DFT results

r2SCAN0 gives rocksalt ytterbium telluride an orientation-averaged shear modulus G of 28.8 GPa, an effective isotropic Young modulus Y of 70.0 GPa, an isotropic transverse contraction ratio of 0.215, an elastic modulus C$_{11}$ of 99.6 GPa, an elastic modulus C$_{12}$ of 11.6 GPa and an elastic modulus C$_{13}$ of 11.6 GPa.
revPBE predicts that cerium vanadate (CeVO$_{4}$) (I4$_{1}$/amd) has a Ce spin moment of 0.80 Bohr magnetons.
optB86b-vdW gives scheelite-type calcium tungstate (remark: without LO-TO splitting) an ω$_{max}$(Γ) of 901 cm-1. In experiments on it, the highest zone-centre phonon is 910 cm⁻¹ (spontaneous Raman).
PBEsol gives double perovskite barium zinc tungstate a lattice parameter along the a axis of 8.079 Å. In experiments on it, a = 8.118 Å (powder XRD).
RPBE gives barium manganite (BaMnO$_{3}$) (P6$_{3}$mc) a volume per atom of 15 Å³/atom. In experiments on BaMnO3 (P63/mmc), the volume is 13.03 Å³/atom (diffraction).
LDA gives Heusler Ni$_{2}$TiIn a Ni spin moment of 0.00 Bohr magnetons and a Ti spin moment of 0.00 Bohr magnetons.
r2SCAN0 predicts that Pb$_{2}$V$_{2}$O$_{5}$(SeO$_{3}$)$_{2}$ (P$\bar{1}$) (on the r2SCAN structure) has a calculated direct gap E$_{g}$^dir of 4.61 eV.
r2SCAN gives EuGa$_{2}$Se$_{4}$ (Fddd) a lattice parameter along the a axis of 12.820 Å, a cell length b of 21.383 Å and a c-axis length of 21.668 Å. When it is measured, a = 12.736, b = 21.336, c = 21.579 Å (diffraction, on the paper's own axes).
LAK gives scheelite-type strontium tungstate (on the r2SCAN structure) a calculated direct gap E$_{g}$^dir of 5.16 eV.
B3LYP gives Cs2AgBiBr6 (Fm-3m) (on the r2SCAN+rVV10 structure) a calculated direct gap E$_{g}$^dir of 3.55 eV. When Cs2AgBiBr6 (Fm-3m) is measured, the smallest direct gap is 2.5 eV (film, optical absorption).
revPBE predicts that potassium triniobate (KNb$_{3}$O$_{8}$) (Cmcm) has a volume per atom of 16 Å³/atom. Experimentally, it has a volume of 14.91 Å³/atom (diffraction).
B3LYP predicts that chromite (FeCr$_{2}$O$_{4}$) has a calculated direct gap E$_{g}$^dir of 3.16 eV. Experimentally, FeCr2O4 (Fddd) has a band gap of 2.5 eV (single crystal, 10 K, optical conductivity onset from reflectivity).